Computed values

S5SbSc6 in No. 12
functional: DFT (r2SCAN)
net spin moment: 0.00 Bohr magnetons per atom

As7Ca8F8Mg8O32P in No. 5, (001) surface
functional: DFT (r2SCAN)
remark: may be polar
surface formation energy: 1.20 J/m²

IrMoTa2 in No. 131, (221) surface
functional: DFT (r2SCAN)
vacuum work function: 4.18 eV

Hg8Cd7NbTe8S8 in P1
functional: r2SCAN+rVV10
crystal density: 6.54 g/cm3
decomposition energy (negative if stable): 177 meV per atom
cohesive energy: 2.42 eV atom⁻¹
DOS(EF): 0.12 per eV per atom

BiLu23O48Sr12 in No. 8
functional: DFT (r2SCAN)
formation enthalpy: -3.52 eV atom⁻¹

Mg2ZnS3 in Cmc21
functional: r2SCAN+rVV10
formation enthalpy: -1.41 eV atom⁻¹

CsGaO2 in No. 227, (111) surface
functional: DFT (r2SCAN)
remark: perhaps lowered by a distortion
surface formation energy: 0.81 J/m²

Ge3Ni5 in No. 15, (001) surface, sites: 2
functional: the study of adsorption in the RPA (on RPBE's orbitals and structures)
energy of on-top CO relative to the most favourable alternative site in the random-phase approximation: -0.05 eV

Al2Cu3Li3 in No. 160
functional: DFT (r2SCAN)
theoretical band gap Eg: 0.00 eV

AuNa2 in No. 140
functional: DFT (r2SCAN)
crystal density: 5.43 g/cm3
decomposition energy (negative if stable): -14 meV per atom
cohesive energy: 2.14 eV atom⁻¹
DOS(EF): 0.29 per eV per atom

Cu2O7PV in No. 9, elements: P and V
functional: r2SCAN+U+rVV10
lowest P–V antisite pair formation energy: -0.13 eV

ordered Sn0.2Ge0.8Te0.8Se0.2 in No. 160
functional: the study of doping limits (r2SCAN, against HSE06's band edges)
CBM energy minus n-type Fermi-level pinning energy: 0.67 eV
p-type pinning energy relative to the VBM: -0.36 eV

Ba2SiTe4 in No. 11
functional: hybrid DFT (HSE06)
theoretical band gap Eg: 1.84 eV

GdCoGa2 in Cmmm, (131) surface
functional: DFT (r2SCAN)
surface formation energy: 1.31 J/m²

TmRhZn in Pnma
functional: DFT (r2SCAN)
mean atomic volume: 17.9 Å3/atom

GdNaO2 in No. 141
functional: PBEsol, at the ground state's structure
estimated energy of the trivalent cerium 5d state below the bottom of the conduction band: -0.13 eV

AuPd2Sn2 in No. 156
functional: DFT (r2SCAN)
formation enthalpy: -0.36 eV atom⁻¹

N2O6Pd in No. 14
functional: hybrid DFT (HSE06)
theoretical minimum direct band gap: 3.54 eV

cubic SrTiO3 in Pm-3m, interstitial Mg
functional: a hydrogen-like model (on r2SCAN's band mass)
remark: a hydrogen-like estimate
donor ionization energy ΔED from the conduction band edge: 0.00 eV
ionization energy of the deepest defect level, measured from the nearer band edge: 0.00 eV

B6Nb3W2 in No. 65, (111) surface
functional: DFT (r2SCAN)
vacuum work function: 4.41 eV

C2HfMo in No. 166, (10-14) surface
functional: DFT (r2SCAN)
surface formation energy: 1.46 J/m²

ordered Mg0.25Cd0.25Zn0.5Te in No. 121
functional: DFT (r2SCAN)
mean atomic volume: 31.4 Å3/atom

O8V3Zn2 in No. 159
functional: r2SCAN+U
formation enthalpy: -2.22 eV atom⁻¹

C2SiZr3 in No. 194
functional: DFT (r2SCAN)
surface energy of the most stable facet and termination in the C-rich limit: 1.84 J/m²
work function Φ for the most stable facet and termination at the C-rich limit: 3.20 eV

Al3Ni in No. 62
functional: DFT (r2SCAN)
average energy of a set of vacancies: 1.38 eV

Fe2NTa4 in No. 227
functional: DFT (r2SCAN)
max. atomic moment: 2.37 Bohr magnetons
magnetisation μ0M: 0.54 T
absolute value of the spin polarization at EF: 4 %
energy of the lowest non-ferromagnetic order relative to the ferromagnetic state: 30 meV per magnetic atom

HgLi2O4Si in No. 121, (001) surface
functional: band alignment in G0W0 (on r2SCAN's bands)
G0W0 ionization potential of the most stable surface: 5.83 eV
one-shot GW electron affinity at the most stable facet: 2.34 eV

CoIr7 in No. 225
functional: DFT (r2SCAN)
remark: the magnetic order is undecided
net spin moment: 0.42 Bohr magnetons per atom

MoAl31Bi16P16 in C2
functional: r2SCAN+rVV10
crystal density: 4.88 g/cm3
decomposition energy (negative if stable): 135 meV per atom
cohesive energy: 3.68 eV atom⁻¹

BaF6Ir in No. 148
functional: DFT (r2SCAN)
mean atomic volume: 14.3 Å3/atom
measured: volume = 14.38 Å³/atom (293 K, diffraction)

hexagonal In2S4Zn in No. 164
functional: r2SCAN+rVV10
Eb (hydrogenic donor): 31.4 meV
donor Bohr radius: 22.0 Å
static permittivity εs in the screened Coulomb potential of a point charge: 10.4

Bi6Cr2O15 in Ccc2
functional: r2SCAN+rVV10
Wulff shape flatness: 1.01
average surface energy γ_avg of the Wulff particle: 0.62 J/m²